Calculated properties

formula & space group & case & functional & remark & result & measured \\
\hline
Sr3Si6N2O12 & P-3 & - & PBEsol & - & ΔEf -2.76 eV/atom & - \\
Pb4Zr2HfSnO12 & I4mm & - & SevenNet-0 (machine-learned potential) & doubtful: the cell and its end members may not have kept one structure & ΔH_mix relative to Pb2ZrSnO6 (P4mm) and Pb2ZrHfO6 (P4mm) -3.948 meV/atom & - \\
MoAs2 & C2/m & (100) surface, 15.8 Å film & r2SCAN & - & work function 4.57 eV & - \\
MgBi2TiO6 & R-3 & (11-20) slab, 11.3 Å thick film & LAK & - & electron affinity 3.50 eV & - \\
zinc-blende HgSe & - & - & PET-OMAD-S (machine-learned potential) & - & GH 14.04 GPa; VRH Young's modulus 38.47 GPa; elastic stiffness coefficient c11 58.87 GPa; elastic stiffness coefficient c12 44.70 GPa; elastic stiffness coefficient c44 22.13 GPa; Poisson's ratio (Voigt–Reuss–Hill average) 0.370 & shear modulus 14.8 GPa (isotropic average of measured elastic constants), C11 62.2 GPa (ultrasonic wave velocities), C12 44 GPa (300 K), C44 22 GPa (cubic), Poisson's ratio 0.361 (isotropic average of measured elastic constants) \\
RuCo6 & C2/m & (001) slab, 5.5 Å thick film & PBEsol & - & surface energy per unit area 3.20 J/m² & - \\
CaCl2 & - & film, in (111) orientation,, ca. 8 Å thick, outermost chlorine exchanged for bromine & HSE06@PBE & - & calculated VBM–CBM gap 6.24 eV & - \\
ordered Hf0.8Zr0.2N & I4/mmm & - & r2SCAN & - & electronic density of states near the Fermi level (within about 0.4 eV) 0.293 states/eV per atom & - \\
AgNO2 & Imm2 & freestanding sheet, layer count 3 & PBE+D3(BJ) & - & cleaving energy 0.38 J/m² & - \\
TiW2 & Fmmm & - & EAM (force field) & - & volume 16.4 Å³/atom & - \\
MgZn2Te3 & P3m1 & Te-site As (As_Te) (next to 4 Zn), 1/12 substitution & PBEsol & - & unit-cell parameter a 4.317 Å; c 10.80 Å; avg. dopant–NN distance (4 neighbors) 2.425 Å; change in average atomic volume -2.133 % & - \\
zinc-blende MgSe & - & (110) slab, 6.3 Å thick film & PBE & - & electron affinity 3.33 eV & - \\